DFT results

Calculations on hexagonal MnWIr6 intermetallic (No. 187) with GGA-PBEsol (remark: not the ground state) yield a volume of 14 Å³/atom.

With PET-OMAD-S+D3(BJ) (machine-learned potential), we obtain for triclinic K2In2I5Br (No. 1) a volume of 38 Å³/atom.

With GGA-PBEsol, we obtain for GaAlIn3BP6 (Cm) a volume of 21 Å³/atom.

With r2SCAN meta-GGA, we obtain for tetragonal lithium copper silver chloride LiCuAg2Cl4 (No. 121) a volume of 23 Å³/atom.

Calculations on Si2GeO6 (Cm) with r2SCAN meta-GGA yield a volume of 9 Å³/atom.

Calculations on monoclinic lanthanum molybdenum carbide La2Mo2C3 (No. 12) with GGA-PBEsol yield a volume of 16 Å³/atom.

Calculations on monoclinic SrPb2B3P3O15 (No. 5) with r2SCAN meta-GGA yield a volume of 12 Å³/atom.

With r2SCAN meta-GGA, we obtain for orthorhombic SrPtCuAl5 intermetallic (No. 44) a volume of 18 Å³/atom.

Calculations on monoclinic cadmium mercury telluride Cd2HgTe3 (No. 9) with r2SCAN meta-GGA yield a volume of 35 Å³/atom.

With GGA-PBEsol, we obtain for monoclinic SrRu2Ga5 intermetallic (No. 12) a volume of 18 Å³/atom.

With r2SCAN meta-GGA, we obtain for chalcopyrite silver thiogallate (No. 122) a volume of 21 Å³/atom. As measured, it has a volume of 21.30 Å³/atom (diffraction).

With SevenNet-0 (machine-learned potential), we obtain for monoclinic aluminum gallium sulfide AlGaS3 (No. 9) a volume of 25 Å³/atom.

With HSE06 hybrid DFT, we obtain for rhombohedral Ge2HfTiO6 (No. 160) a volume of 13 Å³/atom.

Calculations on Nb2TaMo6 (C2/m) with PET-OMat-S (machine-learned potential) yield a volume of 17 Å³/atom.

Calculations on orthorhombic Ca3AgAu2PSb2 (No. 38) with PET-OMat-S (machine-learned potential) yield a volume of 24 Å³/atom.

With r2SCAN meta-GGA, we obtain for TaNb2Mo3 (Amm2) a volume of 17 Å³/atom.

Calculations on monoclinic rubidium telluride Rb2Te5 (No. 12) with GGA-PBEsol yield a volume of 38 Å³/atom.

With rVV10, we obtain for Hf2TeSe5 (Pm) a volume of 25 Å³/atom.

With GGA-PBEsol, we obtain for tetragonal Ni6CuAgAl4 intermetallic (No. 139) a volume of 12 Å³/atom.

With PET-MAD-S 1.6 (machine-learned potential), we obtain for orthorhombic CaAuMg2Ga intermetallic (No. 42) a volume of 23 Å³/atom.

With r2SCAN+D3(BJ), we obtain for rhombohedral U2S3OCl4 (No. 160) a volume of 26 Å³/atom.

With r2SCAN meta-GGA, we obtain for monoclinic In8Se3S (No. 8) a volume of 26 Å³/atom.

With rev-vdW-DF2, we obtain for monoclinic niobium vanadium oxide NbVO5 (No. 11) a volume of 12 Å³/atom.

Calculations on tetragonal strontium cadmium chromium oxide SrCdCr2O8 (No. 119) with r2SCAN meta-GGA yield a volume of 14 Å³/atom.

With r2SCAN meta-GGA, we obtain for TiVN2 (P4/mmm) a volume of 9 Å³/atom.

Calculations on ScSbSe2S (Pm) with r2SCAN+rVV10 yield a volume of 25 Å³/atom.

Calculations on RbGa2F7 (Cmmm) with SevenNet-l3i5 (machine-learned potential) yield a volume of 13 Å³/atom.

Calculations on orthorhombic Ca2MgTeS2 (No. 71) with SevenNet-0 (machine-learned potential) yield a volume of 24 Å³/atom.

With HSE06 hybrid DFT, we obtain for Ag8CuSn2 (C2/m) a volume of 18 Å³/atom.

Calculations on YbPb (P4/mmm) with GGA-PBEsol yield a volume of 27 Å³/atom. When YbPb (P4/mmm) is measured, the volume is 28.72 Å³/atom (diffraction).

Calculations on YAu6Al (C2/m) with r2SCAN meta-GGA yield a volume of 18 Å³/atom.

Calculations on cubic magnesium ruthenium rhodium silicide MgRuRhSi (No. 216) with r2SCAN meta-GGA yield a volume of 13 Å³/atom.